Co-Pd-Cu-Sn compound CoPdCuSn (space group P3m1, no. 156)
functional: DFT-PBEsol
c44: 45.64 GPa

Ti-Nb-Pd compound TiNbPd₁₄ (space group Cmmm, no. 65)
functional: r2SCAN+SOC
remark: doubtful
density of states within about 0.4 eV of the Fermi energy: 0.685 states/eV per atom

Mg₂BiVO₆ (magnesium bismuth vanadium oxide) (space group Cmcm, no. 63), S incorporated on the O sublattice (4-fold site), 1 in every 24 substituted
functional: BEEF-vdW
remark: doubtful: it includes the strain energy of another functional's geometry
substitution energy: 3.11 eV

Ni-Ag-Cu-Sn compound NiAg₅Cu₆Sn₄ (space group Pm, no. 6), neutral vacancy on the Sn sublattice (next to 8 Ag and 4 Cu), 32-atom host supercell
functional: vdW-DF3-opt2
density of states within about 0.4 eV of the Fermi energy: 0.343 states/eV per atom

V7Si (space group I4/mmm), (100) surface, 4.2 Å film
functional: DFT-HSE06
density of states within about 0.2 eV of the Fermi energy: 0.573 states/eV per atom

MnSe (manganese selenide) (space group R-3m, no. 166), neutral vacancy on the Se sublattice (site 1 of 2), 24-atom host supercell
functional: AM05
remark: not the ground state
density of states within about 0.4 eV of the Fermi energy: 0.840 states/eV per atom
spin polarization P close to the Fermi level: -11.88 %
total spin magnetic moment of the cell: 44.52 μ_B
maximum atom-resolved spin moment: 3.818 μ_B

zinc blende BeSe (space group F-43m, no. 216), Au incorporated on the Be sublattice, 1 in every 27 substituted
functional: DFT-PBEsol
remark: doubtful
total spin magnetic moment of the cell: 0.243 μ_B
maximum atom-resolved spin moment: 0.047 μ_B

CsAcS₂ (cesium actinium sulfide) (space group R-3m, no. 166), (11-20) surface, 11.1-Å-thick slab
functional: DFT-PBEsol
calculated band gap Eg: 2.15 eV

hcp Ba (space group P63/mmc), (0001) surface, 3.6 Å film
functional: DFT-r2SCAN
remark: doubtful
electron work function: 2.12 eV
measured: Ba (Im-3m): work function = 2.5 eV (value at 0 K)

(010) GeNi₃Pd₂Si₃ surface (space group Amm2, no. 38), 5.4-Å-thick slab
functional: DFT-PBEsol
density of states within about 0.2 eV of the Fermi energy: 0.668 states/eV per atom

TiNb₂WC₂ (titanium niobium tungsten carbide) (space group Pm, no. 6), neutral vacancy on the C sublattice (next to 2 Nb, 1 Ti and 3 W), 24-atom supercell, elemental reference states
functional: rev-vdW-DF2
remark: doubtful: it includes the strain energy of another functional's geometry
E_form: 2.60 eV

RbAuSe (rubidium gold selenide) (space group Cmcm, no. 63), (100) surface, 6.8-Å-thick slab
functional: HISS
conduction band minimum below the vacuum level: 2.32 eV

HfO₂ (hafnium oxide) (space group Pca2₁, no. 29), H incorporated on the O sublattice (4-fold site), 1 in every 16 substituted
functional: DFT-r2SCAN
lattice parameter a: 5.246 Å
lattice parameter b: 5.044 Å
c-axis length: 5.026 Å
doped-site bond distance d_avg, averaged over the 4 nearest neighbours: 2.214 Å
relative change in mean atomic volume: -0.424 %

BiIO₃Te (space group P2₁/c, no. 14), Pb incorporated on the Bi sublattice, 1 in every 4 substituted
functional: SCAN+rVV10
remark: doubtful: it includes the strain energy of another functional's geometry
substitution energy: 0.76 eV

HfGe (hafnium germanide), (001) surface slab, thickness ~10 Å, Pb replacing the outermost Ge atoms
functional: DFT-PBEsol
mean nearest-neighbour distance: 2.681 Å
distance between the outermost atomic planes: 9.112 Å
separation between a replacement atom and the closest atom in the rest of the thin film: 2.861 Å

MgV₄O₁₀ (magnesium vanadium oxide) (space group P-1, no. 2), neutral vacancy on the vanadium sublattice (6-fold site), 30-atom host supercell
functional: DFT-HSE06
calculated widest gap in the density of states around EF: 3.195 eV
calculated occupied-unoccupied gap: 3.195 eV
total spin magnetic moment of the cell: 1 μ_B
maximum atom-resolved spin moment: 0.508 μ_B

orthorhombic CuGeO₃ (space group Pmma, no. 51), S incorporated on the O sublattice (3-fold site), 1 in every 18 substituted
functional: PBEsol+DMFT
remark: not the ground state
largest long-lived d-shell local moment in the paramagnetic state: 0.916 μ_B
maximum short-time (τ = 0) d-shell moment: 0.967 μ_B

V2CuAu3 (space group Pm)
functional: DFT-PBEsol
mean atomic volume: 15.2 Å^3/atom

Sr-Ga-Bi compound SrGaBi (space group Pnma, no. 62), (110) surface, 8.4-Å-thick slab
functional: rev-vdW-DF2
remark: doubtful: it includes the strain energy of another functional's geometry
surface formation energy: 0.57 J m-2

Pd-Cu-Au compound Pd₇CuAu (space group Cm, no. 8)
functional: r2SCAN+SOC
mean atomic volume: 14.8 Å^3/atom

KNa₂P (potassium sodium phosphide) (space group Pmmn, no. 59), (100) surface, 14.7-Å-thick slab
functional: r2SCAN+rVV10
surface formation energy: 0.57 J m-2

As₂CsS₇V (space group C2, no. 5)
functional: DFT-HSE06
crystal density: 2.939 g/cm^3
mean nearest-neighbour distance: 2.319 Å
lattice parameter a: 8.913 Å
lattice parameter b: 9.972 Å
c-axis length: 7.150 Å
lattice angle β of the conventional cell: 97.06 degrees

GeSiTa (space group P3₁12, no. 151)
functional: DFT-HSE06
mean atomic volume: 15.2 Å^3/atom

epsilon-InSe, Zr incorporated on the In sublattice (site 1 of 2), 1 in every 16 substituted
functional: HISS
remark: doubtful
total spin magnetic moment of the cell: 1 μ_B

Ti2TaRu6Al3 (space group P-3m1), neutral Al vacancy (site 2 of 2), 36-atom cell
functional: HSEsol
density of states within about 0.4 eV of the Fermi energy: 0.536 states/eV per atom

Nb-W-Mo compound NbW₅Mo₂ (space group C2/m, no. 12), neutral H in an interstitial position, 24-atom supercell, elemental reference states
functional: GAM
remark: doubtful: it includes the strain energy of another functional's geometry
E_form: 0.86 eV

Sc-Cu-Ga compound Sc₃Cu₆Ga₅ (space group C2/m, no. 12), neutral vacancy on the Ga sublattice (5-fold site), 28-atom host supercell
functional: SOGGA
density of states within about 0.4 eV of the Fermi energy: 0.519 states/eV per atom

Au-In-Bi compound AuInBi (space group C2/m, no. 12)
functional: DFT-r2SCAN
lattice parameter a: 7.939 Å
lattice parameter b: 4.584 Å
c-axis length: 9.123 Å

Rb₂KAs (rubidium potassium arsenide) (space group P6₃/mmc, no. 194), P incorporated on the As sublattice, 1 in every 8 substituted
functional: DFT-HSE06
remark: doubtful: it includes the strain energy of another functional's geometry
substitution energy: 0.58 eV

Ti5WRu4 (space group P4/mmm)
functional: DFT-r2SCAN
density of states within about 0.4 eV of the Fermi energy: 0.457 states/eV per atom

BaCaZnAs₂ (barium calcium zinc arsenide) (space group Cmc2₁, no. 36)
functional: PET-MAD-S 1.6 (machine-learned potential)
incompressibility: 47 GPa

Cs2MnSnTe4 (space group Fddd)
functional: DFT-PBEsol
lattice parameter a: 6.611 Å
lattice parameter b: 15.08 Å
c-axis length: 25.35 Å
crystal density: 4.993 g/cm^3
mean nearest-neighbour distance: 3.015 Å
shortest interatomic distance d_min: 2.726 Å
measured: a = 6.819, b = 15.063, c = 25.967 Å (diffraction, on the paper's own axes)